| crystal | symmetry | observed | theory | cell volume per atom [A^3/atom] |
|---|---|---|---|---|
| Ca₅C₄S | Cm | - | r2SCAN meta-GGA | 22.7 |
| Sr2ZnRhO6 | Fm-3m | - | r2SCAN meta-GGA | 12.2 |
| InTaCo₂ | Fm-3m | - | r2SCAN meta-GGA | 14.3 |
| C₁₀H₁₆CoO₁₀ | P-1 | volume 8.99 Å³/atom (293 K, diffraction) | r2SCAN+U+rVV10 | 8.4 |
| Ni₄Ti₃As₄ | Pm | - | r2SCAN meta-GGA | 14.5 |
| CrPd6Cu2 | C2/m | - | r2SCAN meta-GGA | 14.1 |
| Ni₂Mg₃ | R-3 | - | r2SCAN meta-GGA | 16.1 |
| Au₂CuGeTe₄ | I-4 | - | r2SCAN+rVV10 | 28.3 |
| CaAg3Au2 | C2/m | - | r2SCAN meta-GGA | 20.0 |
| CdBi2 | I4/mmm | - | r2SCAN+rVV10 | 31.2 |
| Co₂PoO₃Cl₂ | P2₁/m | - | r2SCAN+U+rVV10 | 16.8 |
| Pd₆UNa | P4/mmm | - | r2SCAN meta-GGA | 16.7 |
| PtCaSr₃O₆ | R-3c | - | r2SCAN meta-GGA | 14.3 |
| SnCuPt₆ | Fm-3m | - | r2SCAN meta-GGA | 15.4 |
| Ga₃Zn₂Mg₈ | Cmmm | - | r2SCAN meta-GGA | 21.0 |
| SnAu₂CaSe₄ | I222 | - | r2SCAN+rVV10 | 27.1 |